Computed values

SrCaAg2P2 [P-3m1]
functional: PET-OMAD-S (machine-learned potential)
elastic constant C44: 33.34 GPa
highest zone-centre vibration of the computed cell: 264.3 cm⁻¹
Poisson's ratio (Hill average): 0.251
longitudinal speed of sound in a polycrystal: 4.602 km/s
transverse speed of sound in a polycrystal: 2.653 km/s
elastic Debye temperature: 316.5 K

hexagonal ScCo3B2 (scandium cobalt boride) [P6/mmm, #191]
functional: PET-OMat-S (machine-learned potential)
volume: 10.2 Å³ per atom
experiment: volume 10.23 Å³/atom (diffraction)

orthorhombic intermetallic TaNbMn2Fe2 [Pmma, #51], SL with (m, n) = (2, 2)
functional: r2SCAN
remark: doubtful: a missing or small moment may come from starting with too little spin, or none
energy of formation: 0.16 eV per atom

NpO2F2, sheet, two layers, parallel, O over O
functional: rev-vdW-DF2
remark: doubtful
work function: 7.30 eV

orthorhombic intermetallic Ba4Sr6PdPt [Pmmm, #47], SL with (m, n) = (1, 1)
functional: PBEsol
density of states within about 0.4 eV of the Fermi level: 1.024 states/eV per atom

CoIr2Si2 [P-3m1]
functional: OFR2
energy of formation: -0.57 eV per atom

tetragonal intermetallic Sc4Hf2TlIn [P4/mmm, #123], SL with (m, n) = (1, 1)
functional: PBEsol
energy of formation: -0.22 eV per atom

tetragonal PbZnSbF [P4/nmm, #129]
functional: vdW-DF-C09
calculated band gap: 0.00 eV

tetragonal K2ZnCdF6 (potassium zinc cadmium fluoride) [P4/mmm, #123], SL with (m, n) = (2, 2)
functional: SevenNet-0 (machine-learned potential)
volume: 16.1 Å³ per atom

orthorhombic Ti6GeSb [Amm2, #38], SL with (m, n) = (1, 1)
functional: r2SCAN
reflectance at 589 nm: 54.09 %
refractive index at 589 nm: 3.102
extinction coefficient at 589 nm: 3.194
refractive index at 193 nm: 1.661
extinction coefficient at 193 nm: 2.441

rhombohedral CrMoO4 (chromium molybdenum oxide) [R3m, #160], SL with (m, n) = (1, 1)
functional: LDA
remark: doubtful: it includes the strain energy of another functional's geometry
energy of formation: -2.13 eV per atom

cubic K2InCuCl6 (potassium indium copper chloride) [Fm-3m, #225]
functional: MACE-MPA-0 (machine-learned potential)
energy of formation: -1.42 eV per atom

BaAuGa [Pnma]
functional: r2SCAN
energy of formation: -0.64 eV per atom

BaAu2Al2 [P4/nmm]
functional: PBEsol
calculated band gap: 0.00 eV

tetragonal intermetallic Cu6InSn [P4/nmm, #129], SL with (m, n) = (2, 2)
functional: vdW-DF-C09
volume: 13.9 Å³ per atom

orthorhombic TiNiPt2AlGa [Pmm2, #25], SL with (m, n) = (1, 1)
functional: PET-OMat-S (machine-learned potential)
energy of formation: -0.67 eV per atom

trigonal ReWTe4 (rhenium tungsten telluride) [P-3m1, #164], SL with (m, n) = (2, 2)
functional: rev-vdW-DF2
energy of formation: 0.09 eV per atom

NbMoN2 [P63/mmc]
functional: r2SCAN
lattice constant a: 2.904 Å
lattice constant c: 11.44 Å
density: 8.623 g/cm³
mean distance to the nearest neighbour: 2.200 Å
mean distance from N to its 6 nearest neighbours: 2.203 Å

BaSrCu6Si2 [P21/m], 2 + 2 superlattice
functional: PBEsol
density of states within about 0.4 eV of the Fermi level: 0.436 states/eV per atom

monoclinic MnGaB (manganese gallium boride) [C2/m, #12]
functional: RPA@r2SCAN
energy of formation: -0.17 eV per atom

Ti2Pt2CuPdAu2 [P-4m2], 1 + 1 superlattice
functional: LDA
density of states within about 0.4 eV of the Fermi level: 0.626 states/eV per atom

monoclinic NbAsP [Cm, #8]
functional: r2SCAN
lattice constant a: 9.137 Å
lattice constant b: 3.356 Å
lattice constant c: 7.704 Å
density: 6.418 g/cm³
mean distance to the nearest neighbour: 2.526 Å
β of the conventional cell: 119.4 °

SrMg2Cu [Cmcm]
functional: PET-MAD-S 1.6 (machine-learned potential)
volume: 25.3 Å³ per atom

cubic ordered RhAl0.5Ga0.5 [Fm-3m, #225], SL with (m, n) = (1, 1)
functional: PET-MAD-S 1.6 (machine-learned potential)
bulk modulus: 182 GPa

orthorhombic MnNiSi
functional: optB88-vdW
net moment: 0.89 μB per atom
experiment: saturation moment per atom 0.837 μB (orthorhombic Co2P type, powder, Faraday method)

tetragonal HfZrNi2Si4 (hafnium zirconium nickel silicide) [P4mm, #99]
functional: HSE12
calculated band gap: 0.00 eV

orthorhombic intermetallic NbNiPt [Pmmm, #47], SL with (m, n) = (1, 1)
functional: r2SCAN
mean distance from Ni to its 12 nearest neighbours: 2.713 Å

GeP, sheet, two layers, parallel, P over P
functional: HLE17
ionization potential: 6.77 eV

Ga2AlInPAs3 [Pm], 1 + 1 superlattice
functional: WC
calculated band gap: 0.54 eV

Lu2TaNbO8 [P-1], 2 + 2 superlattice
functional: HSE06
density: 8.756 g/cm³
mean distance to the nearest neighbour: 1.944 Å
lattice constant a: 6.441 Å
lattice constant b: 6.443 Å
lattice constant c: 7.579 Å
mean distance from Ta to its 4 nearest neighbours: 1.895 Å

orthorhombic BaSrNi2Zn2Ge4 [C222, #21]
functional: HSE06
energy of formation: -0.39 eV per atom

tetragonal Rb2CuAuC4 (rubidium copper gold carbide) [P4/mmm, #123], SL with (m, n) = (3, 3)
functional: PBEsol
median energy of the optical transitions: 4.416 eV